Simulation summary

## SrZrPbO5 [P-1]
GGA-PBEsol results
volume: 15.2 Å³ per atom

## TiGe$_{2}$O$_{6}$ [P-31m, No. 162], constrained to the ZrGe$_{2}$O$_{6}$ lattice
PBEsol+DMFT results
largest lasting moment of a d shell in the paramagnet: 0.001 μB
largest instantaneous moment of a d shell: 1.117 μB

## BaZnCu [P-6m2, No. 187]
HSE06 hybrid DFT results
calculated band gap: 0.00 eV

## NiRu [Pm-3m, No. 221], constrained to the NiMn lattice
mBEEF results
density of states within about 0.2 eV of the Fermi level: 1.067 states/eV per atom
mean Fermi velocity: 4.807 10⁵ m/s
largest spin moment on one atom: 0.000 μB

## ordered Ga$_{0.5}$In$_{0.5}$S$_{0.5}$Se$_{0.5}$ [R3m, No. 160]
SevenNet-0 (machine-learned potential) results
elastic constant C11: 42.24 GPa
elastic constant C12: 44.55 GPa
elastic constant C13: 13.84 GPa
elastic constant C33: 33.14 GPa
elastic constant C44: 3.58 GPa

## Ba$_{2}$CaSnSe$_{3}$S [Pm, No. 6]
PET-MAD-S 1.6 (machine-learned potential) results
bulk modulus: 42 GPa

## ordered Mg$_{0.8}$Hg$_{0.2}$O [I4/m, No. 87]
AM05 results
remark: without LO-TO splitting
highest zone-center phonon frequency: 588 cm⁻¹

## BaMgSbF [P4/nmm, No. 129]
r2SCAN meta-GGA results
volume: 26.1 Å³ per atom

## Ga3BN2P2 [P-4m2], on the lattice of Al3BN2P2
BEEF-vdW results
calculated band gap: 0.48 eV

## CoAuAg$_{2}$ [R3m, No. 160]
r2SCAN meta-GGA results
calculated band gap: 0.00 eV

## MgSnZn2O4 [Pmm2]
r2SCAN+rVV10 results
mean electron effective mass: 0.55 electron masses

## TiSi$_{2}$C$_{3}$ [P3m1, No. 156], P = 10 GPa
GGA-PBEsol results
volume: 10.7 Å³ per atom

## Ni$_{5}$BiTe$_{2}$ [I4/mmm, No. 139]
r2SCAN+rVV10 results
remark: without LO-TO splitting
highest zone-center phonon frequency: 247 cm⁻¹

## NiSc2S4 [C2/m]
rVV10 results
remark: not the ground state
bulk modulus: 49 GPa

## NiSi2P3 [Imm2]
GGA-PBEsol results
formation energy: -0.31 eV per atom

## SeS2 [P1]
rVV10 results
remark: doubtful: it relaxed to a cell whose proportions differ from the given one's by over 8%
calculated smallest direct gap: 1.778 eV

## Sr$_{6}$GeO$_{8}$ [Fm-3m, No. 225]
rigid-ion Morse (force field) results
volume: 17.0 Å³ per atom

## Sc$_{2}$Se$_{2}$Te [Immm, No. 71], P = 1 GPa
MACE-MPA-0+D3(BJ) (machine-learned potential) results
volume: 24.8 Å³ per atom

## ZrPd [Cmcm]
DFT-LDA results
remark: without LO-TO splitting
highest zone-center phonon frequency: 190 cm⁻¹

## TaSi$_{4}$C$_{4}$Sn [P3m1, No. 156]
r2SCAN meta-GGA results
volume: 12.9 Å³ per atom

## SrMgS$_{2}$O$_{8}$ [P-3m1, No. 164]
GGA-PBEsol results
remark: without LO-TO splitting
highest zone-center phonon frequency: 1160 cm⁻¹

## Pt$_{3}$HgO$_{6}$ [Cmmm, No. 65]
PET-OMat-S+D3(BJ) (machine-learned potential) results
lowest optical phonon at the zone centre (negative if imaginary): 75.26 cm⁻¹
mean lattice thermal conductivity at 300 K: 28.72 W/(m K)
mean lattice thermal conductivity at 300 K with a single isotope of each element: 29.14 W/(m K)

## Mg$_{3}$Hf$_{3}$Ni$_{5}$Pd [Cmm2, No. 35]
optB88-vdW results
remark: doubtful: it includes the strain energy of another functional's geometry
energy of mixing from MgHfPd2 and MgHfNi2 in the P4/mmm structure: 2.739 meV/atom

## In$_{4}$Co [I4/mmm, No. 139]
GGA-PBEsol results
volume: 21.3 Å³ per atom

## Hg$_{2}$Mg$_{4}$SeTe$_{5}$ [P3m1, No. 156]
GGA-PBEsol results
bulk modulus: 39 GPa

## Y2VPO8 [I-4m2]
PET-OMAD-S (machine-learned potential) results
bulk modulus: 134 GPa

## Ni$_{9}$Ga$_{2}$Ge [P-3m1, No. 164]
HISS results
density of states within about 0.4 eV of the Fermi level: 0.181 states/eV per atom
spin polarisation near the Fermi level: 36.24 %
largest spin moment on one atom: 0.589 μB

## Y$_{3}$RuNi$_{2}$ [P4/mmm, No. 123]
MACE-MPA-0 (machine-learned potential) results
remark: without LO-TO splitting
highest zone-center phonon frequency: 179 cm⁻¹

## stannite-type Cu$_{2}$HgGeS$_{4}$
vdW-DF3-opt1 results
volume: 19.7 Å³ per atom
measured: volume 19.84 Å³/atom (diffraction)

## Al8Ge [I4/mmm]
DFT-LDA results
density of states within about 0.2 eV of the Fermi level: 0.403 states/eV per atom

## CdSnAs2 [P-4m2]
GGA-PBEsol results
formation energy: -0.07 eV per atom
measured: CdSnAs2 (I-42d): formation enthalpy -60.7 kJ/mol

## BaRaCaWO6 [F-43m]
r2SCAN+D3(BJ) results
remark: doubtful
hole mass (harmonic mean over directions): 2.105 m_e